DFT results

Cs₂CuCl₄ in Pnma | LAK (remark: in its own antiferromagnetic order) | net spin moment 0.0 μ_B/atom [measured: Cs2CuCl4 (I4/mmm): saturation moment per atom = 0.1457 μB (along c, 2 K, magnetometry)]
rhombohedral Ni₃S₂ | B3LYP | net spin moment 0.0 μ_B/atom
Fe₂MnGa in Fm3̄m | optB88-vdW (remark: in its own antiferromagnetic order) | net spin moment 0.0 μ_B/atom
Mn₅Si₃O₁₂ garnet | r2SCAN+rVV10 | net spin moment 1.1 μ_B/atom
Sr₂YbNbO₆ in P2₁/c | revPBE | net spin moment 0.1 μ_B/atom
L21 Ni₂ZrAl | optB86b-vdW | net spin moment 0.0 μ_B/atom
Y₂Fe₁₄B in P4₂/mnm | PBE0 | net spin moment 2.1 μ_B/atom [measured: saturation moment per atom = 1.79 μB]
hexagonal MnPtGa in P63/mmc | PBEsol (remark: in its own antiferromagnetic order) | net spin moment 0.0 μ_B/atom [measured: saturation moment per atom = 1.05 μB (Ni2In type, powder, magnetometry)]
Pd2MnSn in Fm-3m | r2SCAN | net spin moment 1.1 μ_B/atom [measured: saturation moment per atom = 1.058 μB (saturation magnetisation)]
tetragonal Mn₂Sb | HSE06 | net spin moment 0.3 μ_B/atom [measured: saturation moment per atom = 0.633 μB]
TaCl₃ in C2/m | PBE | net spin moment 0.0 μ_B/atom
Fe₂B₂O₅ in P1̄ | PBE (remark: in its own antiferromagnetic order) | net spin moment 0.0 μ_B/atom
green phase BaY₂CuO₅ | RPBE (remark: in its own antiferromagnetic order) | net spin moment 0.0 μ_B/atom
O'3-NaNiO2 in C2/m | r2SCAN+U (remark: in its own antiferromagnetic order) | net spin moment 0.0 μ_B/atom
perovskite SmCrO₃ | vdW-DF-cx (remark: in its own antiferromagnetic order; 4f moments left out) | net spin moment 0.0 μ_B/atom
UB₂ in P6/mmm | r2SCAN+rVV10 | net spin moment 0.4 μ_B/atom